Calculated properties

Compound & Space group & Case & Method & Remark & Result & measured \\
\hline
Ti$_2$O$_3$ (titanium sesquioxide) & R$\bar{3}$c & (0001) surface plane, 9.2 Å thin film & r²SCAN & - & surface energy 1.84 J/m2 & - \\
BiS$_2$ (bismuth disulfide) & C2/m & (001) surface plane, 4.4 Å thin film & GGA-PBE & - & surface energy 0.06 J/m2 & - \\
tetragonal Pb4TeSSe2 & I4/mmm & - & GGA-PBEsol & doubtful: the cell and its end members may not have kept one structure & energy of mixing from Pb2SSe and Pb2TeSe in the P4/mmm structure 7.996 meV/atom & - \\
Au4NI & I-4m2 & (100) surface, 3.6 Å film & r²SCAN & - & surface energy 0.48 J/m2 & - \\
SnSTe & - & free-standing 2D crystal & GGA-PBEsol & - & lattice constant a 3.813 Å; mean distance to the nearest neighbour 2.713 Å; height between the outermost atoms 3.310 Å; mean distance from Te to its 3 nearest neighbours 2.904 Å & - \\
marcasite-type copper diselenide & - & - & GGA-PBEsol & - & density of states within about 0.2 eV of the Fermi level 0.472 states/eV per atom & - \\
Ta$_2$NbTi$_2$C$_5$ & R3m & W$_{Ti}$ (site 1 of 2), W doping level: 25% & GGA-PBEsol & - & lattice constant a 3.110 Å; lattice constant c 37.98 Å; mean distance from the doped site to its 6 nearest neighbours 2.178 Å; change in volume per atom 0.271 % & - \\
Ge$_2$Si & C2/m & - & r²SCAN & - & formation energy 0.01 eV/atom & - \\
Cs$_2$PtBr$_6$ (cesium hexabromoplatinate(IV)) & - & (110) thin film, about 8 Å thick, with iodine in place of the outermost bromine & GGA-PBEsol & - & ionization energy 5.64 eV & - \\
GaAl$_2$P$_2$As (11$\bar{2}$0) surface & P3m1 & 3.9 Å thin film & optB88-vdW & - & calculated band gap 2.14 eV & - \\
TaWS2Se2 & P-6m2 & - & PBE+D3(BJ) & - & formation energy -0.87 eV/atom & - \\
HgCdS$_2$ & R3m & V$_{S}^{0}$ (next to 1 Cd and 3 Hg), 28-atom supercell & HSE & - & calculated widest gap near the Fermi level 2.003 eV; calculated gap between filled and empty levels 2.003 eV & - \\
Cs2MgZnF6 & Fm-3m & - & GGA-PBEsol & - & bulk modulus 74 GPa & - \\
3R-tantalum(IV) sulfide & - & free-standing 2D crystal, 2-layer-thick film & DFT-LDA & - & work function 6.21 eV & TaS2 (P63/mmc): work function 5.6 eV \\
HfSeTe & P3m1 & O$_{i}^{0}$, pure-element reservoirs, 27-atom supercell & SevenNet-l3i5 (machine-learned potential) & doubtful: it includes the strain energy of another functional's geometry & formation energy -1.51 eV & - \\
FePtPdNi & Pmmm & Co substituting for Pt, 25% Co & GGA-PBEsol & - & lattice constant a 3.596 Å; lattice constant b 3.739 Å; lattice constant c 3.793 Å; mean distance from the doped site to its 12 nearest neighbours 2.579 Å; change in volume per atom -2.280 % & - \\
Co2B & I4/mcm & (101) surface, 6.4 Å film & DFT-LDA & doubtful: it includes the strain energy of another functional's geometry & surface energy 3.64 J/m2 & - \\
Na$_3$Sb (trisodium antimonide) & Cmcm & Sb$_{i}^{0}$, biaxial ε$_∥$ = -1.2% on (11$\bar{2}$0), 32 atoms/cell & PBE0 & doubtful & net spin moment of the cell 1 μB & - \\
NbLaBa$_2$O$_6$ & C2/m & Sc$_{La}$, 1 of 4 replaced & r²SCAN & doubtful: it includes the strain energy of another functional's geometry & substitution energy -0.69 eV & - \\
ReMoS$_4$ & Pm & free-standing 2D crystal, 2-layer-thick film & PBE+SOC & - & work function 4.45 eV & - \\
Sc3InN4 & C2/m & Ge substituting for In, 1 in 4 & GGA-PBE & - & lattice constant a 13.99 Å; lattice constant b 3.211 Å; lattice constant c 10.58 Å; mean distance from the doped site to its 6 nearest neighbours 2.156 Å; change in volume per atom -1.925 % & - \\
NbTiO$_4$ & - & (100) thin film, ~10 Å thick ({110} of the parent tetragonal lattice), outermost O replaced by Se & GGA-PBEsol & - & mean distance to the nearest neighbour 2.021 Å; height between the outermost atoms 10.88 Å; distance from a replaced site to the nearest atom of the rest of the film 2.510 Å & - \\
AgNaO (110) surface & F$\bar{4}$3m & 6.0 Å thin film & GGA-PBE & - & surface energy 0.25 J/m2 & - \\
MoP$_2$ (molybdenum diphosphide) & Cmc2$_1$ & (100) surface plane, 9.4 Å thin film & GGA-PBE & doubtful: it includes the strain energy of another functional's geometry & surface energy 2.23 J/m2 & - \\
rock-salt HfN & Fm-3m & (001) surface, 4.5 Å film & DFT-LDA & - & surface energy 1.93 J/m2 & - \\
Ga$_9$In$_2$GeAs$_{12}$ & Cm & small pair separation & r²SCAN & - & shortest distance between the two Ge atoms 3.987 Å & - \\
ZrGeO4 & Cmmm & (010) surface, 13.4 Å film & GGA-PBE & - & calculated smallest direct gap 1.139 eV & - \\
Ga4TeSe2S & P3m1 & - & r2SCAN+D3(BJ) & - & calculated widest gap near the Fermi level 1.016 eV; calculated gap between filled and empty levels 1.016 eV & - \\
Hg$_3$Sr$_2$Ba & P$\bar{3}$m1 & - & DFT-LDA & - & density of states within about 0.4 eV of the Fermi level 0.673 states/eV per atom & - \\
WO$_3$ (tungstic oxide) & P$\bar{4}$2$_1$m & N$_{O}$ (next to 1 W), N doping level: 8.33% & GGA-PBE & - & net spin moment of the cell 1 μB; largest spin moment on one atom 0.521 μB & - \\
InBi (indium monobismuthide) & P4/nmm & - & GGA-PBEsol & - & lattice constant a 4.888 Å; lattice constant c 4.865 Å; density 9.252 g/cm³; mean distance to the nearest neighbour 3.120 Å; shortest distance between two atoms 3.120 Å & a = 5.01, c = 4.782 Å (300 K, quoted from Kubiak and Janczak) \\
WTiSi2 & Pmm2 & neutral W vacancy, 32-atom cell, from the pure elements & GGA-PBEsol & - & formation energy 1.81 eV & - \\